formula	symmetry	case	method	result	measured
CsTbCdSe₃	Cmcm, no. 63	-	PBEsol	a-axis length 4.228 Å; b-axis length 15.854 Å; cell parameter along the c axis 10.988 Å	a = 4.261, b = 15.832, c = 11.11 Å (153 K, diffraction, on the paper's own axes)
LiBa₄Ga₅Se₁₂	P4̄2₁c, no. 114	-	PBE	calculated bandgap 1.75 eV	-
CsCl-type CsBr	Pm3̄m, no. 221	-	LAK	bulk elastic modulus 19 GPa	bulk modulus = 16.7 GPa
IrSi₃	P6₃mc, no. 186	-	HSEsol	formation enthalpy 0.04 eV atom⁻¹	-
rock-salt CaS	-	-	vdW-DF-cx	volume 22.5 Å³/atom	volume = 23.03 Å³/atom (diffraction)
carlinite (Tl₂S)	-	structure from r2SCAN with the rVV10 vdW correction	G₀W₀@PBE	calculated bandgap 1.42 eV	band gap = 1.12 eV (anti-CdI2-type superstructure, optical absorption)
rock-salt TiC	Fm-3m	-	vdW-DF-cx	stiffness matrix element C33 555 GPa; stiffness matrix element C44 171 GPa; stiffness matrix element C66 171 GPa	C44 = 175 GPa
CsGdZnTe₃	Cmcm, no. 63	structure from r2SCAN with the rVV10 vdW correction	r2SCAN0	calculated bandgap 2.98 eV	optical gap = 2.13 eV (at an unstated temperature, by optical absorption, on a single crystal)